Cs2MoOBr5 [I4mm, No. 107], -3% biaxial strain in the (001) plane
functional: N12-SX
highest spin moment of any atom: 0.858 μ_B

BaPH [R3m]
functional: PET-MAD-S 1.6 (machine-learned potential)
ΔH_f: -0.9 eV per atom

WO3 [Pm-3m], +3.6% biaxial strain in the (111) plane
functional: SevenNet-l3i5 (machine-learned potential)
average volume per atom: 15 Å³/atom
measured: unstrained WO3 (P21/c): volume 13.24 Å³/atom (diffraction)

MoWTe4 [P-6m2, No. 187], 1 + 1 superlattice
functional: r2SCAN+rVV10
remark: doubtful
directionally averaged hole effective mass (harmonic mean): 1.292 m_e

KSeO4 [P-1, No. 2]
functional: PBEsol+D3
computed bandgap: 3.3 eV

Ti2TaB6 [P6/mmm, No. 191]
functional: DFT-LDA
ΔH_f: -1.0 eV per atom

Po3TeSe8 [C2, No. 5]
functional: PET-MAD-S 1.6+D3(BJ) (machine-learned potential)
ΔH_f: 0.0 eV per atom

FeTaO4 [F222, No. 22]
functional: r2SCAN meta-GGA
remark: doubtful
m_e*: 9.33 m_e

cubic perovskite BaSiO3 [Pm-3m]
functional: r2SCAN meta-GGA
computed bandgap: 2.3 eV

HfTaN [P3m1, No. 156]
functional: PET-OMat-S (machine-learned potential)
Hill shear modulus: 108.5 GPa
Young's modulus (Voigt–Reuss–Hill average): 277.8 GPa
single-crystal elastic constant C11: 370.8 GPa
single-crystal elastic constant C12: 117.7 GPa
single-crystal elastic constant C13: 131.2 GPa
single-crystal elastic constant C33: 397.1 GPa

NaTaN2 [R-3m, No. 166]
functional: WC
computed bandgap: 1.3 eV

CaCu2Au3 [P6/mmm, No. 191], on the lattice of CaCu2Zn3
functional: HSE06 hybrid DFT
average DOS within approximately ±0.2 eV of the Fermi level: 0.241 states/eV per atom

ZnAlSbTe [R3m, No. 160]
functional: r2SCAN meta-GGA
remark: without LO-TO splitting
top zone-centre optical mode: 320 1/cm

wurtzite ZnSe [P63mc], +3% uniaxial strain along [1-100], other dimensions held
functional: r2SCAN meta-GGA
computed lowest direct band-gap energy E_dir: 1.760 eV
measured: unstrained ZnSe (wurtzite, P63mc): band gap 2.8 eV (300 K, direct)

Cd3ZnSe4 [Cm, No. 8]
functional: N12
computed bandgap: 0.7 eV

Sc6O [P-31m, No. 162], at 1.5 GPa
functional: r2SCAN meta-GGA
lowest ω_opt(Γ) (< 0 if imaginary): 153.3 1/cm

CdHg2Te3 [Cmc21, No. 36]
functional: HSE06 hybrid DFT
computed bandgap: 0.5 eV

Mo7Rh [P4/mmm, No. 123]
functional: HSE06 hybrid DFT
average DOS within approximately ±0.2 eV of the Fermi level: 0.818 states/eV per atom

YSc3In2N6 [P3m1, No. 156]
functional: r2SCAN meta-GGA
computed bandgap: 0.9 eV

MgNiP [P4/nmm, No. 129]
functional: DFT (PBEsol)
ΔH_f: -0.7 eV per atom

Cd2GeSe4 [I-42m, No. 121], +2.4% biaxial strain in the (001) plane
functional: MACE-MPA-0 (machine-learned potential)
average volume per atom: 30 Å³/atom

PtSiGe [Pmn21, No. 31]
functional: DFT-LDA
average volume per atom: 16 Å³/atom

RuRhZnSn [F-43m]
functional: HSE06 hybrid DFT
lowest ω_opt(Γ) (< 0 if imaginary): 187.2 1/cm

Be4ZnCd3Se8 [P1, No. 1]
functional: DFT (PBEsol)
ω_max(Γ) of the simulation cell: 514.3 1/cm
alloy formation enthalpy from the Pna21 parent compounds BeZnSe2 and BeCdSe2: 5.171 meV/atom
directionally averaged hole effective mass (harmonic mean): 0.359 m_e